Computed values

* vacancy-ordered double perovskite cesium hexabromotellurate(IV): RS-DDH calculated band gap 3.33 eV; vs measured: optical gap 1.9 eV (powder, absorption edge)
* monoclinic ordered Hg0.2Zn0.8Se0.2Te0.8 (Cm), (001) biaxial strain, ε = +1.5%: HSE06 calculated band gap 1.32 eV
* orthorhombic AgCu3Ni (Imm2), (001) biaxial strain, ε = -3%: AM05 calculated band gap 0.00 eV
* In3As2Sb (P3m1): PBEsol0 (remark: doubtful: the run may have ended in a false, metastable or unconverged electronic or spin state) calculated band gap 0.39 eV
* orthorhombic AlGa3NP3 (Pmm2): r²SCAN+rVV10 calculated band gap 0.25 eV
* orthorhombic ordered W0.5Mo0.5Ge0.5Si1.5 (Amm2): HSE06 calculated band gap 0.00 eV
* CsGaAsH (P3m1): PBE0 calculated band gap 2.31 eV
* rhombohedral Ga5InP7Sc (R3m): GW (G₀W₀@r²SCAN) calculated band gap 1.95 eV
* tetragonal CdGeN2 (cadmium germanium nitride) (I-4m2): HISS calculated band gap 1.40 eV
* BaMgO2 (P3121): HSE06 calculated band gap 4.77 eV
* SrLa2Ag (P4mm): r2SCAN calculated band gap 0.00 eV
* hexagonal CdS (cadmium monosulfide) (P6_3mc), at 10 GPa: HSE06 calculated band gap 2.41 eV; vs measured: CdS (zincblende, F-43m) at ambient pressure: band gap 2.46 eV (300 K, direct)
* monoclinic Pt2S2Se4Ti (Cm), same cell size and shape as ZrPt2S2Se4: HSE06+D3(BJ) calculated band gap 1.05 eV
* cubic Li3Tl (Fm-3m), (111) biaxial strain, ε = -0.5%: HISS calculated band gap 0.00 eV
* rhombohedral Hf3IrZr2 (R-3m): HSE06 calculated band gap 0.00 eV
* cinnabar (mercury(II) sulfide), (10-10) biaxial strain, ε = -4.5%: DD-r²SCANH calculated band gap 2.02 eV; vs measured: unstrained HgS (α (cinnabar, hexagonal), P3121): band gap 2.0 eV
* orthorhombic B2ReV (Amm2): r²SCAN+rVV10 calculated band gap 0.00 eV
* rhombohedral AlAsGaN (R3m): LDA calculated band gap 0.00 eV
* tetragonal Nb2Ru3Ti (P4/mmm): BEEF-vdW calculated band gap 0.00 eV
* trigonal Hf2OTi2 (P-3m1): HISS calculated band gap 0.00 eV
* hexagonal Ba3InN3 (P6_3/m): LDA calculated band gap 0.28 eV
* tetragonal BaSe4W (I4_1/amd), (001) biaxial strain, ε = -2%: DD-RSH-CAM calculated band gap 2.11 eV
* monoclinic zirconium(IV) oxide, at 5 GPa: HSE03 calculated band gap 5.13 eV; vs measured: ZrO2 (P21/c) at ambient pressure: band gap 5.5 eV
* orthorhombic AsGaOZn (Pca2_1): AK13 calculated band gap 1.25 eV